First-principles data

According to GGA-PBEsol, VCu [Pmma] (at the lattice parameters of VPt) has a mean distance to the nearest neighbour of 2.633 Å and a mean distance from the Cu site to its 12 nearest neighbours of 2.691 Å.
Experimentally, Co3Si (phase not stated) has a band gap of 0 eV (metallic, no gap). At the HSE12s level, Co₃Si [Pm-3m] shows a calculated band gap of 0.00 eV.
At the r²SCAN level, BeInAlTe₃Se [P1] shows an electron effective mass of 0.20 m_e.
As measured, SrAl2O4 (P21) has a volume of 13.71 Å³/atom (diffraction). At the MS1 level, strontium aluminate [Ama2] shows a volume of 14.0 Å³/atom.